First-principles data

Calculations on a neutral Ta vacancy defect (VTa) in ordered Nb$_{0.5}$Ta$_{0.5}$TiSi$_2$ (space group Pmmm) (32 atoms per supercell) with r²SCAN yield a density of states within about 0.4 eV of the Fermi level of 0.493 states/eV per atom.

Calculations on a two-dimensional structure of indium monoselenide (space group R3m) (number of layers: 3) with PBE+D3 yield an ionization potential of 5.5 eV.

Calculations on a two-dimensional structure of ordered W$_{0.5}$Mo$_{0.5}$Te$_2$ (space group Pmn2$_1$) (1-layer slab) with DFT-LDA (remark: doubtful: the result may have an error that comes from the set-up or the analysis) yield a work function of 4.7 eV.

Calculations on a neutral N vacancy defect (VN) (next to 2 Ge and 1 Si) in ordered Ge$_{2.5}$Si$_{0.5}$N$_4$ (space group I$\bar{4}$) (28 atoms per supercell) with GGA-PBE yield a net spin moment of the cell of 0.998 μB and a largest spin moment on one atom of 0.390 μB.

Calculations on TiTa$_2$Ru$_3$ (space group P4/mmm) with GGA-PBEsol yield an energy of formation of -0.4 eV per atom.

When the (111) surface of Cu (Fm-3m) is measured, the work function is 4.9 eV (fcc, (111) face, STM local work function spectroscopy). Calculations on the (111) copper surface (space group Fm$\bar{3}$m) (8.4 Å thick film) with r2SCAN+D3(BJ) yield a work function of 4.8 eV.

Calculations on Ni2MnFe (space group P4/mmm) with GGA-PBE yield a bulk modulus of 155 GPa.

Calculations on the (010) surface of Al4P3As (space group Cm) (3.9 Å film) with rev-vdW-DF2 (remark: doubtful: it includes the strain energy of another functional's geometry) yield a surface energy of 0.9 J/m².

Calculations on a neutral Pd vacancy defect (VPd) in Heusler LiPd$_2$Ge (32 atoms per supercell) with optB88-vdW yield a density of states within about 0.4 eV of the Fermi level of 0.388 states/eV per atom.

Calculations on the (100) CoCu$_4$ surface (space group C2/m) (10.9 Å thick film) with GGA-PBEsol yield a mean distance to the nearest neighbour of 2.458 Å, a distance between the film's outermost nuclei of 10.01 Å and a shortest distance between two atoms of 2.441 Å.

Calculations on a neutral P-on-B antisite defect (PB) (next to 3 N and 1 P) in B$_2$NP (space group R3m) (28-atom simulation cell, with respect to the elemental phases) with PET-OMat-S (machine-learned potential) yield a defect formation energy of 2.5 eV.

With GGA-PBE, we obtain for a neutral Ga-on-Al antisite defect (GaAl) (4-fold site) in Ga$_2$Al$_2$N$_3$As (space group P3m1) (32 atoms per supercell) a density of states within about 0.4 eV of the Fermi level of 0.169 states/eV per atom.